[r2SCAN] Au₅Nb (Cmmm), biaxially strained by -1% in the (001) plane: lattice parameter a = 4.350 Å, b lattice parameter = 11.86 Å, unit cell dimension c = 4.089 Å, theoretical density = 16.97 g cm⁻³, mean nearest-neighbor separation = 2.818 Å, shortest Nb–X distance (X in the first shell) = 2.818 Å
[MACE-MPA-0 (machine-learned potential)] ferroelectric lithium tantalate: elastic modulus C44 = 86.94 GPa, Poisson's ratio (Voigt–Reuss–Hill average) = 0.213, polycrystalline P-wave velocity = 5.638 km/s, transverse sound velocity vt of the polycrystalline aggregate = 3.404 km/s, Debye temperature ΘD from the average sound velocity = 505.8 K; vs lab value: C44 = 94.3 GPa (trigonal, single crystal, 293 K, ultrasonic), Poisson's ratio = 0.207 (trigonal, 298 K, Hill average of single-crystal elastic constants), longitudinal speed of sound = 6.19 km/s, transverse speed of sound = 3.6 km/s, Debye temperature = 527.6 K (trigonal, 298 K, from elastic constants, Hill average of measured adiabatic single-crystal elastic constants)
[LDA] Ni₉Co₂Fe (P4/mmm): lowest Γ-point phonon frequency excluding acoustic modes (imaginary reported as negative) = 122.6 cm^-1
[HSE06] AgLi₂F₃ (P-3m1), P = 6 GPa: computed energy band gap = 4.00 eV
[rev-vdW-DF2] TaS₂ (tantalum disulfide) (R-3m), uniaxially strained by -1% along [0001]: density of states N(E) averaged over approximately EF ± 0.2 eV = 0.507 states/eV per atom, E_strained − E_unstrained = 0.424 meV per atom, axial stress under uniaxial loading (tensile positive) = -0.567 GPa
[PBEsol] Ir₃Ru₃ZrHf₂Sc₃ (Imm2): density of states N(E) averaged over approximately EF ± 0.4 eV = 0.327 states/eV per atom
[WC] Sc3RuCoGa4 (P-6), -2.4% biaxial strain in the (0001) plane: density of states N(E) averaged over approximately EF ± 0.2 eV = 0.604 states/eV per atom
[HSE06] U₂N₂Te (I4/mmm): largest atomic spin magnetic moment = 1.537 μ_B
[r2SCAN] In2TeSe (Fmmm), -2.25% biaxial strain in the (010) plane: volume per atom = 30.3 Å^3/atom
[r2SCAN] Tl4CdHgTe4 (P2/m) (remark: doubtful: it relaxed to a cell whose proportions differ from the given one's by over 8%): volume per atom = 37.2 Å^3/atom
[PBEsol] NiVO4 (C2/m), +1.5% uniaxial strain along [010]: density of states N(E) averaged over approximately EF ± 0.4 eV = 0.373 states/eV per atom, near-EF spin polarization = 21.26 %, largest atomic spin magnetic moment = 0.292 μ_B
[r2SCAN] Al₃YO₆ (R-3): bulk elastic modulus = 189 GPa
[TASK] CrAu2Ni (I-4m2): magnetization M = 0.06 μ_B/atom
[RS-DDH] GaSCl (P3m1): computed min. direct gap = 4.492 eV
[SevenNet-0 (machine-learned potential)] Al₃Mn₂Os (P4/mmm): E_f = -0.34 eV per atom
[PBEsol] AlNbTiC (P-3m1): E_f = -0.68 eV per atom
[PBEsol] ordered Sr₀.₅Ca₀.₅AuGa (P-3m1), uniaxially strained by -1% along [0001]: E_strained − E_unstrained = 0.229 meV per atom, axial stress under uniaxial loading (tensile positive) = -0.458 GPa
[LDA+SOC] CaLu3Se4 (Cmmm) (remark: doubtful: it includes the strain energy of another functional's geometry): E_f = -1.77 eV per atom
[r2SCAN+D3(BJ)] SbO2IF8 (P21/c), at 4 GPa: volume per atom = 11.9 Å^3/atom; vs lab value: SbO2IF8 (P21/c) at ambient pressure: volume = 14.60 Å³/atom (diffraction)
[rVV10] ordered WTiS₁.₅Te₂.₅ (P3m1): density of states N(E) averaged over approximately EF ± 0.4 eV = 0.484 states/eV per atom
[PBEsol] CdAu₅ (P-62m): density of states N(E) averaged over approximately EF ± 0.2 eV = 0.280 states/eV per atom
[PBEsol] fergusonite lutetium niobate (C2/c), biaxially strained by +4.5% in the (001) plane: median energy of optical excitations = 8.068 eV, E_strained − E_unstrained = 16.60 meV per atom
[HSE06] Cu₂ZnGeS₄ (copper zinc germanium sulfide) (Ama2), biaxially strained by -3% in the (001) plane: lattice parameter a = 7.352 Å, b lattice parameter = 7.336 Å
[PBEsol] CuCoY₄S₂ (Amm2), biaxially strained by -1.5% in the (001) plane: density of states N(E) averaged over approximately EF ± 0.2 eV = 0.631 states/eV per atom, E_strained − E_unstrained = 6.154 meV per atom, average in-plane stress (tensile positive) = -3.156 GPa